{"compound": "Zn2PN3", "space_group": "Cmc21, #36", "system": "based on the r2SCAN crystal structure", "method": "HISS", "theoretical smallest direct gap [eV]": 5.88}
{"compound": "orthorhombic europium trifluoride", "method": "rev-vdW-DF2", "spin moment of europium [μ_B]": 5.94}
{"compound": "OsGe2", "space_group": "C2/m", "method": "MACE-MPA-0 (a learned potential that was trained on PBE), at its own relaxed structure and not DFT's", "V/N [A^3/atom]": 15.9}
{"compound": "B20 MnSi", "space_group": "P213", "experiment": "a = 4.56 Å", "method": "PBE0", "cell length a [angstrom]": 4.720}
{"compound": "CsSbS2", "space_group": "P21/c, #14", "experiment": "a = 7.715, c = 7.059 Å (structure determination, on the paper's own axes)", "method": "DFT-r2SCAN", "cell length a [angstrom]": 7.813, "cell parameter along the b axis [angstrom]": 9.889, "c [angstrom]": 7.128, "angle β between lattice vectors a and c [°]": 101.54}
{"compound": "TiAu2", "space_group": "I4/mmm, #139", "method": "optB86b-vdW", "spin moment of titanium [μ_B]": 0.42}
{"compound": "tetragonal lead titanium oxide", "space_group": "P4mm, #99", "experiment": "formation enthalpy -1198.7 kJ/mol (macedonite, 298.15 K)", "method": "MS2", "ΔEf [eV/atom]": -2.38}
{"compound": "B2 LaAg", "experiment": "a = 3.814 Å (CsCl type, polycrystal, 298 K, X-ray diffraction)", "method": "MS2", "cell length a [angstrom]": 3.780}
{"compound": "zinc chromite", "space_group": "Fd-3m, #227", "experiment": "formation enthalpy -1539 kJ/mol, or -2.279 eV/atom (third-law analysis of published high-temperature equilibria)", "method": "HSEsol", "ΔEf [eV/atom]": -2.28}
{"compound": "Co2FeSi", "space_group": "Fm-3m, #225", "method": "DFT-r2SCAN", "V/N [A^3/atom]": 11.0}
{"compound": "rock salt europium(II) telluride", "experiment": "zone-centre TO phonon 111.7 cm⁻¹ (2 K, IR measurements)", "method": "HSE06+D3", "zone-center TO phonon frequency [cm-1]": 117}
{"compound": "CrSb2", "space_group": "Pnnm", "experiment": "Debye temperature 291.1 K (single crystal, calorimetric, T^3 fit of low-temperature heat capacity)", "method": "vdW-DF3-opt2", "longitudinal sound speed cl [km/s]": 4.40, "vT [km/s]": 2.60, "T_Debye [K]": 301}
{"compound": "calcia", "system": "based on the r2SCAN crystal structure", "experiment": "electronic permittivity 3.28 (square of refractive index, labelled sodium D line)", "method": "DFT-HSE06", "remark": "on the structure from r²SCAN", "clamped-ion dielectric permittivity ε(∞)": 3.34}
{"compound": "cubic Laves phase HoPt2", "method": "B3LYP", "ΔEf [eV/atom]": -1.26}
{"compound": "Heusler Pd2HfAl", "space_group": "Fm-3m", "method": "DFT-r2SCAN", "ΔEf [eV/atom]": -0.85}
{"compound": "spinel tricobalt tetraoxide", "method": "RPBE", "elastic tensor component C33 [GPa]": 276, "elastic tensor component C44 [GPa]": 92.2, "elastic tensor component C66 [GPa]": 92.2}